LDA run on InMo3Te3 (space group No. 176) finished: volume = 23.8 Å³/atom
SevenNet-0 (machine-learned potential) run on indium metal (space group No. 225) finished: volume = 27.7 Å³/atom; vs expt.: In (I4/mmm): volume 26.14 Å³/atom (diffraction)
GGA-PBE run on SnIn2CuAu4 (space group No. 25) finished: volume = 20.7 Å³/atom
MACE-MPA-0 (machine-learned potential) run on HfWTe8 (space group P422), -1.5% biaxial strain in the (001) plane finished: volume = 29.3 Å³/atom
LDA run on MgZnO2 (space group P3m1), +1% biaxial strain in the (0001) plane finished: volume = 11.5 Å³/atom
MACE-MPA-0 (machine-learned potential) run on TiSnSr2O6 (space group No. 123) finished: volume = 13.0 Å³/atom
LDA run on AlInPSb (space group No. 156) finished: volume = 26.3 Å³/atom
MACE-MPA-0+D3(BJ) (machine-learned potential) run on Zn4CdMg3O8 (space group No. 6), (001)-plane biaxial strain: -1.5% finished: volume = 12.3 Å³/atom
PET-OMAD-S (machine-learned potential) run on B1 sodium hydride, (001)-plane biaxial strain: -2.25% finished: volume = 13.3 Å³/atom; vs expt.: unstrained NaH (Fm-3m): volume 14.53 Å³/atom (diffraction)
LDA run on diamond (carbon), -3% uniaxial deformation along [001] finished: volume = 5.4 Å³/atom; vs expt.: unstrained C (Fd-3m): volume 5.67 Å³/atom (diffraction)
rigid-ion Morse (force field) run on strontium zincate (space group No. 62) finished: volume = 13.9 Å³/atom; vs expt.: volume 13.90 Å³/atom (diffraction)
GGA-PBEsol run on ordered Sn1.5Ge1.5N4 (space group No. 146) finished: volume = 13.2 Å³/atom
GGA-PBEsol run on palladium ditelluride (space group No. 164), +1% uniaxial deformation along [1-100] finished: volume = 24.0 Å³/atom; vs expt.: unstrained PdTe2 (P-3m1): volume 23.90 Å³/atom (113 K, diffraction)
GGA-PBEsol run on Si5Ge3 (space group P-43m), at 0.5 GPa finished: volume = 20.8 Å³/atom
PET-OMat-S (machine-learned potential) run on HgAc4MgGe2 (space group No. 166) finished: volume = 31.6 Å³/atom
GGA-PBEsol run on PtCuAl2 (space group P4/mmm) finished: volume = 13.7 Å³/atom
PBE+D3(BJ) run on ordered In0.5Ga0.5O (space group No. 187) finished: volume = 14.9 Å³/atom
MACE-MPA-0 (machine-learned potential) run on MnP-type nickel monosilicide, (001)-plane biaxial strain: -1.2% finished: volume = 11.9 Å³/atom; vs expt.: unstrained NiSi (Pnma): volume 12.15 Å³/atom (diffraction)
MACE-MPA-0 (machine-learned potential) run on BaLiP (space group No. 189), (0001)-plane biaxial strain: +2.4% finished: volume = 26.4 Å³/atom
SevenNet-0 (machine-learned potential) run on alpha-InI3O9 finished: volume = 17.1 Å³/atom; vs expt.: volume 15.97 Å³/atom (293 K, diffraction)
GGA-PBEsol run on CuInRb2Cl6 (space group No. 225), (001)-plane biaxial strain: +1.2% finished: volume = 25.2 Å³/atom
GGA-PBEsol run on MoTiSi2 (space group No. 31) finished: volume = 14.2 Å³/atom
AM05 run on cubic aluminium nitride (space group No. 216) finished: volume = 10.5 Å³/atom; vs expt.: AlN (P63mc): volume 10.43 Å³/atom (diffraction)
MACE-MPA-0 (machine-learned potential) run on Sn2Ge7Pb3 (space group No. 156) finished: volume = 29.6 Å³/atom